We ran HSE06 on AlGa₄P₅ [I4̄m2] and found that its calculated direct gap Eg,dir is 2.276 eV and its median ħω of optical transitions is 5.415 eV.
When Y2Pt4In3 [P-3m1] is calculated with r2SCAN, the density ρ is 11.71 g/cm3, the mean nearest-neighbour distance is 2.768 Å, the a is 4.660 Å, the c-axis length is 9.818 Å and the mean first-shell distance at the Pt site is 3.091 Å.
When Be₄Mg₂SeTe₅ [Cm] is calculated with PBEsol, the formation energy is -0.52 eV per atom.
When ThCr2Si2-type As₂BaPd₂ (at 3 GPa) is calculated with WC, the electronic DOS in a window of about ±0.2 eV centered on the Fermi energy is 0.416 states/eV per atom.
When ClSeY [Pmmn] is calculated with HSE06+D3, the calculated energy band gap is 3.27 eV.
When CrF₆Ge₂ [P1̄] is calculated with GW (G0W0 from HSE06), the calculated energy band gap is 4.95 eV.
We ran PBEsol on BaBrSe [Immm] (lattice fixed to that of BaSBr) and found that its calculated direct gap Eg,dir is 1.645 eV.
When Li₃PSe₄ [Pmn2₁] (-2.4% equibiaxial strain in (010), other strain components zero) is calculated with r²SCAN+D3(BJ) (remark: doubtful), the hole effective mass (harmonic mean over directions) is 1.239 m_0.
When θ-Al2Cu [I4/mcm] is calculated with r2SCAN, the K0 is 114 GPa. As measured, it has a bulk modulus of 113.4 GPa (4.2 K, ultrasonic pulse-echo).
We ran LDA on GeSe₂Sn [Pmn2₁] and found that its calculated energy band gap is 0.46 eV.
We ran SCAN on AlCuSe₄Ti [I4̄] and found that its calculated direct gap Eg,dir is 1.480 eV.
When SiGe5N8 [Pm] (+1.8% shear strain between [001] and [010]) is calculated with M06-2X, the calculated direct gap Eg,dir is 7.495 eV.